DFT results

MgZnO$_2$ (space group P$\bar{4}$m2, no. 115)
functional: DFT-PBEsol
remark: without LO-TO splitting
highest Γ-point phonon frequency: 537 1/cm

MoSi2-type Ti$_2$Pd, -0.75% (110) biaxial strain
functional: DFT-PBEsol
remark: without LO-TO splitting
highest Γ-point phonon frequency: 322 1/cm

Ge$_7$Si$_3$ (space group R3m, no. 160), under biaxial strain of +2.4% in the (11$\bar{2}$0) plane, other dimensions fixed
functional: DFT-r2SCAN
remark: without LO-TO splitting
highest Γ-point phonon frequency: 443 1/cm

TaNbW2 (space group Fm-3m)
functional: optB88-vdW
remark: without LO-TO splitting
highest Γ-point phonon frequency: 227 1/cm

ScHfZnIn (space group P4mm, no. 99)
functional: PET-OMat-S (machine-learned potential)
remark: without LO-TO splitting
highest Γ-point phonon frequency: 193 1/cm

N (space group C2221)
functional: rVV10
remark: without LO-TO splitting
highest Γ-point phonon frequency: 2318 1/cm
experimental value: N2 (Pa-3): highest zone-centre phonon = 2328 cm⁻¹ (Raman)

LaHgSbO (space group P4/nmm)
functional: DFT (LDA)
remark: without LO-TO splitting
highest Γ-point phonon frequency: 372 1/cm

hafnium zirconate (space group I$\bar{4}$m2, no. 119), at 10 gigapascals
functional: DFT-r2SCAN
remark: without LO-TO splitting
highest Γ-point phonon frequency: 694 1/cm